When rhombohedral magnesium chromium hydride MgCrH₆ (R3̄) is calculated with PBEsol, the V/N is 6 Å³ per atom.

We ran PBEsol on tetragonal Ba₂SiO₄ (I4/mmm) and found that its V/N is 14 Å³ per atom. As measured, Ba2SiO4 (Pnma) has a volume of 15.84 Å³/atom (diffraction).

We ran SevenNet-0 (machine-learned potential) on Sc2Zr2Ag (I4/mmm) and found that its V/N is 23 Å³ per atom.

When LiBiTi2O6 (P4mm) is calculated with r2SCAN+D3(BJ)-ATM, the V/N is 12 Å³ per atom.

When tetragonal titanium tantalum silicide TiTaSi (P4/nmm) is calculated with optB88-vdW, the V/N is 17 Å³ per atom.

When orthorhombic barium lanthanum silicide BaLaSi₂ (Cmcm) is calculated with HSE06, the V/N is 29 Å³ per atom.

We ran vdW-DF2 on rhombohedral rubidium rhodium sulfide RbRhS₂ (R3m) and found that its V/N is 24 Å³ per atom.

When monoclinic ordered FrCs₀.₅K₁.₅Br₃ (C2/m) is calculated with r2SCAN+rVV10, the V/N is 41 Å³ per atom.

We ran SCAN on tetragonal intermetallic MoPt₂ (I4/mmm) and found that its V/N is 15 Å³ per atom. When MoPt2 (Immm) is measured, the volume is 15.06 Å³/atom (diffraction).

We ran non-SCC DFTB (tight binding) on coesite (SiO₂) (biaxially strained by +1% in the (010) plane) and found that its V/N is 11 Å³ per atom. Experimentally, unstrained SiO2 (C2/c) has a volume of 11.38 Å³/atom (diffraction).

We ran HSE06 on Zn2CdGe3As6 (C2) and found that its V/N is 24 Å³ per atom.

We ran PBEsol on tetragonal intermetallic CoPt₂Pd₂ (I4mm) and found that its V/N is 14 Å³ per atom.

We ran B3PW91 on trigonal zinc oxide ZnO (P3m1) and found that its V/N is 12 Å³ per atom. When ZnO (P63mc) is measured, the volume is 11.80 Å³/atom (diffraction).

We ran LDA on tetragonal zinc indium tin nitride ZnIn₂SnN₄ (I4̄2m) and found that its V/N is 14 Å³ per atom.

We ran LDA on blue gold (AuIn₂) and found that its V/N is 22 Å³ per atom. Experimentally, it has a volume of 22.91 Å³/atom (diffraction).

We ran optB86b-vdW on LaCoNiAs2 (I-4m2) (-1% uniaxial strain along [001]) and found that its V/N is 17 Å³ per atom.

We ran PET-OMAD-S (machine-learned potential) on TiGaN2 (P4/mmm) and found that its V/N is 9 Å³ per atom.

When orthorhombic AgGaSTe (I2₁2₁2₁) is calculated with HISS, the V/N is 26 Å³ per atom.

When BaMg2O3 (Immm) (+1.6% biaxial strain in the (100) plane) is calculated with PET-OMat-S (machine-learned potential), the V/N is 14 Å³ per atom.

We ran HSE06 on trigonal indium aluminum gallium antimonide In₃Al₂GaSb₆ (P31m) (biaxially strained by -0.75% in the (0001) plane) and found that its V/N is 32 Å³ per atom.

We ran sX-LDA on rhombohedral CdLuAsS (R3m) and found that its V/N is 28 Å³ per atom.

We ran PBEsol on Mg2AuInSe4 (Cm) and found that its V/N is 26 Å³ per atom.

We ran r2SCAN+D3(BJ) on monoclinic ordered MoSe₀.₅Te₁.₅ (Pm) (under uniaxial strain of -1.5% in the [100] direction) and found that its V/N is 25 Å³ per atom.

When trigonal In₂AlNP₂ (P3m1) is calculated with r²SCAN, the V/N is 20 Å³ per atom.